formula  space group  case  functional  remark  V/N [A^3/atom]  experiment
BaPtInSn2  Imm2  +0.8% biaxial strain in the (001) plane  PBEsol  -  26.6  -
CdRuNiPb  F-43m, No. 216  -  SevenNet-0 (machine-learned potential)  -  17.1  -
SrZn5  P6/mmm, No. 191  -  HSE06  -  19.1  SrZn5 (Pnma): volume = 19.59 Å³/atom (diffraction)
InAl2P3  P3m1, No. 156  at 2 gigapascals  GFN1-xTB (tight binding)  -  22.5  -
V7Rh  Im-3m, No. 229  -  MACE-MPA-0 (machine-learned potential)  -  13.5  -
ordered W0.25Mo0.75N  P3m1, No. 156  -  HISS+SOC  doubtful: the cell isn't fully relaxed  11.4  -
Al4CO4  Cmc21  -2% uniaxial strain along [010]  PBEsol  -  12.4  unstrained Al4CO4 (Cmc21): volume = 12.46 Å³/atom (diffraction)
C40 CrSi2  P6222  -  PET-MAD-S 1.6 (machine-learned potential)  -  11.7  volume = 12.02 Å³/atom (diffraction)
In2GeTe4  C2/m  -  MACE-MPA-0 (machine-learned potential)  -  30.9  -
ordered Cd0.6Zn0.4S0.2Te0.8  Cm, No. 8  -  r2SCAN  -  30.3  -
bismuth(III) telluride  R-3c, No. 167  -  PET-OMat-S+D3(BJ) (machine-learned potential)  -  37.4  Bi2Te3 (R-3m): volume = 33.87 Å³/atom (diffraction)
ordered Mg0.5Cd0.5AgScTe3  P1, No. 1  -  PET-OMat-S (machine-learned potential)  -  34.9  -